cubic ordered Mg0.75Zn0.25O (Pm-3m); GGA-PBE (remark: doubtful); hole effective mass (harmonic mean over directions) 0.816 mₑ
tetragonal Li3SeS2 (P4/mmm), external pressure of 15 GPa; GGA-PBE; volume change -18.69 %
SnO (tin monoxide), two-dimensional crystal, uniaxially strained in-plane by +2.25%, normal to a shortest lattice vector, remaining dimensions unchanged; PBE+SOC; calculated minimum vertical band gap 2.934 eV
tetragonal SnPbTi2O6 (P4mm); HSE06; calculated energy band gap 2.26 eV
Ga4PN3 (P-43m), at 15 GPa; SevenNet-l3i5+D3(BJ) (machine-learned potential) (remark: without LO-TO splitting); maximum zone-center phonon frequency (no LO-TO splitting) 626 cm-1
hexagonal HCdSCl (P63mc); PET-OMat-S (machine-learned potential); mean atomic volume 22.6 Å³/atom
rutile tin dioxide (P42/mnm), -1% biaxial strain parallel to (001); SCAN; calculated minimum vertical band gap 1.344 eV; vs measured: unstrained SnO2 (P42/mnm): band gap 3.5 eV (approximate)
gray selenium (Se), -2.4% biaxial strain parallel to (10-10); PET-OMat-S+D3(BJ) (machine-learned potential); mean atomic volume 24.9 Å³/atom; vs measured: unstrained Se (P3121): volume 26.10 Å³/atom (diffraction)
wurtzite beryllium selenide, +3% biaxial strain parallel to (0001); GGA-PBEsol; mean atomic volume 17.8 Å³/atom
trigonal LiAlS2 (lithium aluminum disulfide) (P3m1), -1.5% biaxial strain parallel to (0001); WC; lowest Γ-point phonon frequency excluding acoustic modes (imaginary reported as negative) 71.67 cm-1
InN (indium nitride); GGA-PBE (remark: doubtful); elastic constant C44 45.86 GPa; Voigt-Reuss-Hill Poisson ratio ν_VRH 0.312; Vickers hardness HV from an empirical formula 7.843 GPa; longitudinal acoustic velocity (polycrystalline average) 5.353 km/s; vt (polycrystal) 2.795 km/s; Debye temperature ΘD from the average sound velocity 368.8 K; vs measured: Vickers hardness 11.2 GPa, Debye temperature 660 K (wurtzite, calorimetric, calorimetry); InN (P63mc): C44 55 GPa (film, grazing-incidence inelastic x-ray scattering)
monoclinic ordered AlP0.5As0.5 (Pm); PET-OMat-S+D3(BJ) (machine-learned potential); Debye temperature ΘD from the average sound velocity 443.0 K
monoclinic AgGaB4C4 (P2/m); GGA-PBE; mean atomic volume 10.6 Å³/atom
Sr2ZrPbO6 (P4/mmm); LDA (remark: doubtful); hole effective mass (harmonic mean over directions) 1.401 mₑ
monoclinic ordered Si0.5Sn0.5 (Cm); r²SCAN; heat of formation 0.13 eV/atom
LaScF6 (P2/m); GGA-PBE; average nearest-neighbor distance at the 8-coordinate Sc site 2.249 angstrom